Simulation summary

Crystal  Symmetry  Case  Theory  Result  expt.
Pd2GaSb  -  (100) film, about 7 Å thick (on the ordered crystal's own axes)  PBEsol  cell parameter a 5.926 Å; length of lattice vector b 6.272 Å; average distance from each atom to its closest neighbor 2.517 Å; distance between the outermost atomic planes 6.114 Å  -
MoTe2  P21/m  -  PBE+D3(BJ)  cell parameter a 6.337 Å; length of lattice vector b 3.469 Å; unit-cell edge length c 13.27 Å; calculated density 8.018 g/cm^3; average distance from each atom to its closest neighbor 2.729 Å; angle β between the conventional lattice vectors a and c 94.05 degrees  a = 6.328, b = 3.477 Å (1T' monoclinic, 300 K, monoclinic setting, neutron powder diffraction, on the paper's own axes), density 7.67 g/cm³ (β, monoclinic)